Calculations on cubic WRuSi (F-43m, cubic) with GGA-PBEsol yield a longitudinal wave speed c_L in a polycrystal of 5.739 km s⁻¹, a transverse elastic wave velocity in the polycrystal of 2.817 km s⁻¹ and a θ_D from elastic constants of 373.6 K.
Calculations on tetragonal CaGe2 (calcium digermanide) (I4/mmm, tetragonal) with rev-vdW-DF2 yield a DOS within ~0.2 eV of E_F of 0.506 states/eV per atom and an average Fermi velocity of 5.718 10⁵ m/s.
With r²SCAN, we obtain for NaCl-type yttrium monosulfide a mean atomic volume of 21.1 A^3/atom. When it is measured, the volume is 20.65 Å³/atom (diffraction).
Calculations on matlockite-type SrFCl (P4/nmm) with PET-OMAD-S (machine-learned potential) yield a stiffness matrix element C44 of 26.48 GPa, a Poisson's ratio ν_H in the Hill approximation of 0.289, a longitudinal wave speed c_L in a polycrystal of 4.623 km s⁻¹, a transverse elastic wave velocity in the polycrystal of 2.519 km s⁻¹ and a θ_D from elastic constants of 312.2 K. Experimentally, it has a C44 of 28.7 GPa (ultrasonic and Brillouin scattering).
With LDA, we obtain for B3 beryllium telluride (at 2 GPa) a Poisson's ratio ν_H in the Hill approximation of 0.242, a longitudinal wave speed c_L in a polycrystal of 4.936 km s⁻¹, a transverse elastic wave velocity in the polycrystal of 2.880 km s⁻¹ and a θ_D from elastic constants of 345.6 K.
With GGA-PBEsol, we obtain for tetragonal RuIr (P4/mmm, tetragonal) a formation energy of -0.03 eV atom⁻¹.
Calculations on fluorite-type strontium chloride (Fm-3m, cubic) with revPBE+D3 yield an arithmetic mean of the Voigt and Reuss shear moduli of 14.49 GPa, a Young's modulus (Voigt–Reuss–Hill average) of 38.33 GPa, a stiffness matrix element C11 of 70.87 GPa, a stiffness matrix element C12 of 18.57 GPa and a stiffness matrix element C44 of 9.55 GPa. In experiments on it, the shear modulus is 14.34 GPa (fluorite, single crystal, 300 K, isotropic Hill average from single-crystal elastic constants, ultrasonic pulse), the C11 is 70.2 GPa, the C12 is 16 GPa (fluorite, single crystal, 300 K, ultrasonic) and the C44 is 9.45 GPa (fluorite, single crystal, 300 K, ultrasonic).
Calculations on RbK3F4 (Pm-3m) with PET-OMAD-S (machine-learned potential) yield a transverse elastic wave velocity in the polycrystal of 2.368 km s⁻¹ and a θ_D from elastic constants of 290.9 K.
Calculations on rock-salt CaO (Fm-3m) (+2.4% biaxial strain in the (001) plane) with GGA-PBEsol yield a theoretical density of 3.299 g/cc, an average nearest-neighbor distance of 2.360 angstrom, a shortest O–X distance (X in the first shell) of 2.360 angstrom, a longest O bond length in the first coordination shell of 2.445 angstrom and a (001) out-of-plane strain of -1.164 %. As measured, unstrained CaO (Fm-3m) has a density of 3.35 g/cm³ (theoretical density).
Calculations on zinc-blende cadmium sulfide (F-43m, cubic) (at 2 GPa) with PBE0 yield a calculated minimum direct band gap of 2.955 eV. When CdS (sphalerite, F-43m) at ambient pressure is measured, the band gap is 2.42 eV (298 K).
With GGA-PBEsol, we obtain for rhombohedral MgSiS3 (R-3, rhombohedral) (remark: without LO-TO splitting) an ω_max(Γ) of 462 cm⁻¹.
Calculations on C15 HfW2 (-1% [111] uniaxial strain) with GGA-PBE yield a mean atomic volume of 18.3 A^3/atom. Measurements on unstrained HfW2 (Fd-3m) find a volume of 18.23 Å³/atom (diffraction).
With PET-OMat-S (machine-learned potential), we obtain for hexagonal KZnAs (P63/mmc, hexagonal) (+1% [0001] uniaxial strain) an orientation-averaged phonon thermal conductivity at 300 K of 3.185 W/m·K, a 300 K lattice thermal conductivity (LTC) transverse to the c axis of 4.165 W/m·K, a c-axis component of the lattice thermal conductivity tensor at 300 K of 1.225 W/m·K and an orientation-averaged phonon thermal conductivity at 300 K for isotopically pure material of 3.235 W/m·K.
With Stillinger-Weber (force field), we obtain for zinc-blende cadmium telluride (F-43m, cubic) (-1.2% (001) biaxial strain) a mean atomic volume of 33.6 A^3/atom. Experimentally, unstrained CdTe (F-43m) has a volume of 34.01 Å³/atom (diffraction).
Calculations on cubic ordered Ba0.75Sr0.25Te (Pm-3m, cubic) with LDA yield a mixing enthalpy with respect to Fm-3m BaTe and Fm-3m SrTe of 17.93 meV/atom.
With PET-OMat-S (machine-learned potential), we obtain for tetragonal ordered Ga0.5In0.5N (I-42d, tetragonal) an orientation-averaged phonon thermal conductivity at 300 K of 53.97 W/m·K, a 300 K lattice thermal conductivity (LTC) transverse to the c axis of 54.96 W/m·K, a c-axis component of the lattice thermal conductivity tensor at 300 K of 51.99 W/m·K and an orientation-averaged phonon thermal conductivity at 300 K for isotopically pure material of 57.04 W/m·K.
Calculations on half-Heusler HfPtGe (+2% (110) biaxial strain) with LDA yield an energy relative to the unstrained structure of 12.51 meV/atom and a ⟨σ_∥⟩ (tension positive) of 5.299 GPa.
With GGA-PBE, we obtain for trigonal CaAl2Ge2 (P-3m1, trigonal) a DOS within ~0.2 eV of E_F of 0.115 states/eV per atom.
With GGA-PBEsol, we obtain for antifluorite Li2Te (Fm-3m) a conduction-band effective mass of 0.35 m0.
Calculations on hexagonal KAs4O6I (P6/mmm, hexagonal) with GGA-PBEsol yield a directionally averaged hole effective mass (harmonic mean) of 0.820 m0.
Calculations on tetragonal Ti2In (I4/mmm, tetragonal) with GGA-PBEsol yield a mean atomic volume of 18.1 A^3/atom.
With GGA-PBE, we obtain for rock-salt potassium bromide a bulk elastic modulus of 14 GPa. Experimentally, KBr (Fm-3m) has a bulk modulus of 14.8 GPa.
With GGA-PBEsol, we obtain for trigonal ScAgSe2 (P-3m1, trigonal) (+1.5% (0001) biaxial strain) a mean atomic volume of 21.2 A^3/atom.
Calculations on Ruddlesden-Popper Sr2TiO4 (I4/mmm) (-0.5% uniaxial strain along [001]) with LDA yield a calculated band gap E_g of 1.95 eV. When unstrained Sr2TiO4 (I4/mmm) is measured, the band gap is 3.25 eV (powder, photoelectrochemical photocurrent spectrum).
With GGA-PBEsol, we obtain for CsVBr3 (P63/mmc) a max. atomic spin moment m_s of 2.586 μ_B. Measurements on it find an ordered moment of 1.87 μB (for V, neutron diffraction).
Calculations on Al3BN4 (Cm) with GLLB-SC yield a conduction-band effective mass of 0.42 m0.
With GFN1-xTB (tight binding), we obtain for 3C-silicon carbide (-3.6% (001) biaxial strain) a conduction-band effective mass of 0.43 m0. Measurements on unstrained SiC (zincblende, F-43m) find an electron mass of 0.31 m_e.
With WC, we obtain for AlB2-type yttrium diboride ((0001) plane strained biaxially by -3.6%, remaining dimensions unchanged) a DOS within ~0.2 eV of E_F of 0.369 states/eV per atom, an average Fermi velocity of 5.736 10⁵ m/s, an energy relative to the unstrained structure of 44.47 meV/atom and a ⟨σ_∥⟩ (tension positive) of -17.76 GPa.
With Stillinger-Weber (force field), we obtain for cubic zinc selenide (at 3 GPa) a mean atomic volume of 21.8 A^3/atom. Measurements on ZnSe (F-43m) at ambient pressure find a volume of 22.76 Å³/atom (diffraction).
Calculations on tetragonal TiCd (P4/nmm, tetragonal) with GGA-PBEsol yield an e-ph resistivity at 300 K (I ∥ ab) of 20.87 uOhm cm, a c-axis electron-phonon resistivity at 300 K of 25.59 uOhm cm, an electron-phonon coupling constant λ of 0.399 and an electron mean free path at 300 K of 8.783 nm.
Calculations on rutile germanium dioxide (P42/mnm, tetragonal) (at 8 GPa) with PBE+D3 yield a calculated band gap E_g of 1.81 eV. When GeO2 (rutile, P42/mnm) at ambient pressure is measured, the band gap is 4.68 eV (10 K, optical absorption).
With r²SCAN, we obtain for cubic Cu (copper) (Fm-3m, cubic) (-0.8% (001) biaxial strain) a basal-plane ρλ of 6.554 10⁻¹⁶ Ω m², an out-of-plane (c-axis) ρλ product of 6.505 10⁻¹⁶ Ω m², an energy relative to the unstrained structure of 0.639 meV/atom and a ⟨σ_∥⟩ (tension positive) of -1.046 GPa.